Calculated properties

At the DFT (LDA) level, NaAg2Cl3 in Immm (remark: doubtful) shows a hole effective mass mh* harmonically averaged over directions of 1.056 m0.

At the PET-OMat-S (machine-learned potential) level, Rb2PbSb2 in Ibam (remark: without LO-TO splitting) shows an ω_max(Γ) of 134 cm-1.

According to PBEsol+D3(BJ), Ga3N2As in P3m1 (+1% biaxial strain in the (10-10) plane) has a density of states within about 0.4 eV of the Fermi energy of 0.112 states/eV per atom.

According to DFT-r2SCAN, CuIr₃ in #65 (-2.4% uniaxial strain along [100]) has a lowest zone-centre optic mode frequency (negative when imaginary) of 65.90 cm-1.

At the SCAN level, tantalum digermanide (TaGe₂) in #139 (on the lattice of MoGe2) shows a density of states within about 0.2 eV of the Fermi energy of 0.250 states/eV per atom and an average vF of 8.481 10⁵ m/s.

At the r2SCAN+rVV10 level, IrRh₅Ni₃ in #157 shows a ΔHf of 0.05 eV/atom.

According to DFT-HSE06, ordered Hf₀.₅Ti₀.₅Ni₃ in #65 has a ΔHf of -0.36 eV/atom.

According to DFT-HSE06, PdSn2 in Fm-3m (+3% uniaxial strain along [001]) (remark: doubtful: the k-mesh, or the interpolation on it, may be too coarse) has a density of states within about 0.2 eV of the Fermi energy of 0.325 states/eV per atom, a strain energy Es of 1.470 meV atom⁻¹ and a tension-positive uniaxial stress of 1.197 GPa.

According to DFT-r2SCAN, Cs4BaSr3Bi4 in I-42m has a CBM effective mass of 0.20 m0.

At the r2SCAN+D3(BJ) level, C₂HgN₂ in #122 (at 1 GPa) (remark: without LO-TO splitting) shows an ω_max(Γ) of 2272 cm-1. Measurements on C2HgN2 (I-42d) at ambient pressure find a highest zone-centre phonon of 2194 cm⁻¹ (infrared spectroscopy).

According to WC, MnZnCl₂ in #12 has an average volume per atom of 20.5 A^3/atom.

According to DFT-PBEsol, Ga₂AlB₃N₂P₄ in #8 (+1.5% biaxial strain in the (001) plane, other dimensions held) has a strain energy Es of 6.053 meV atom⁻¹ and an average of the two in-plane principal stresses (tension taken as positive) of 4.792 GPa.